Computed values

1. Al₃O₄F (P1̄): r2SCAN+rVV10 bulk modulus B 133 GPa
2. Rb2NiMnCl6 (P4/mmm): r2SCANh theoretical band gap 3.21 eV
3. TaMn₂ (Fd3̄m): DFT (PBE) shear modulus G 83 GPa, Young's modulus E 220 GPa
4. Cr₂IrN (P6̄m2): r2SCAN meta-GGA ΔE vs. competing phases 75 meV per atom
5. Lu₂ThO₄F₂ (P3̄m1): r2SCAN meta-GGA theoretical band gap 5.32 eV
6. iridarsenite (IrAs2) (P21/c), no spin: r2SCAN meta-GGA volume 17.6 Å3/atom [expt.: IrAs2 (P21/c): volume = 17.34 Å³/atom (diffraction)]
7. Na₂SrAsH (P4/mbm): an optimally tuned hybrid (PBE-based) tuned SR EXX fraction 24.5 %, spread of the Wannier function used for tuning 3.67 Å²
8. D019 Fe₃Ge: DFT (PBE) net spin moment 1.60 μ_B/atom [expt.: saturation moment per atom = 1.65 μB (Ni3Sn type (D019), extrapolated to 0 K)]
9. Mg₃NF₃ (Pm3̄m): HSE06 hybrid DFT volume 10.7 Å3/atom [expt.: volume = 10.71 Å³/atom (diffraction)]
10. Na₃GaGeO₅ (Pna2₁): r2SCAN meta-GGA theoretical band gap 3.34 eV
11. SrCaGe (Pnma), temperature: 900, doping: 20: r2SCAN meta-GGA electron conductivity effective mass m*_c (n = 10²⁰ cm⁻³, T = 900 K) 0.49 m₀, n-type Fermi surface complexity factor N_v*K* at 10²⁰ cm⁻³ and 900 K 1.4, (S²σ)_max for electron doping along the highest-PF axis (CRTA, τ = 10 fs, T = 900 K) 46.9 μW/(cm K²), inertial (conductivity) effective mass at 900 K with 10²⁰ holes/cm³ 1.64 m₀, complexity factor (p-type, 10²⁰ carriers/cm³, 900 K) 1.3, (S²σ)_max for hole doping along the highest-PF axis (CRTA, τ = 10 fs, T = 900 K) 54.5 μW/(cm K²)
12. Mo₂BH (I4/mcm): r2SCAN meta-GGA volume 9.7 Å3/atom